DFT results

r2SCAN run on ScBiIn2O6 (P-3m1), on the lattice of YBiIn2O6 finished: calculated band gap = 1.59 eV
HSE06 run on ZrO2 (Pca21) finished: calculated band gap = 5.60 eV [experiment: ZrO2 (phase not stated): band gap = 5.8 eV]
GW (G0W0 from PBE) run on rutile-type silica, pressurized to 9 GPa finished: calculated band gap = 8.33 eV [experiment: SiO2 (P42/mnm) at ambient pressure: optical gap = 8.75 eV (single crystal, 290 K, optical absorption threshold)]
GW (G0W0 from PBE) run on MgZnO₂ (P4/mmm, #123), uniaxially strained by -1% along [100] finished: calculated band gap = 3.68 eV [experiment: MgZnO2 (alloy, P63mc): band gap = 4.5 eV (film)]
r2SCAN+D3(BJ)-ATM run on Bi4O3S3 (C2) finished: calculated band gap = 1.25 eV
PBE run on TiWNi₃Al₃ (R3m, #160) finished: calculated band gap = 0.00 eV
PBE run on La₂CoZrO₆ (Fm-3m, #225), at the lattice parameters of La₂CoTiO₆ finished: calculated band gap = 0.00 eV
HSE06@PBE run on GeSi₇C₈ (P3m1, #156), uniaxially strained by -1.5% along [0001] finished: calculated band gap = 2.95 eV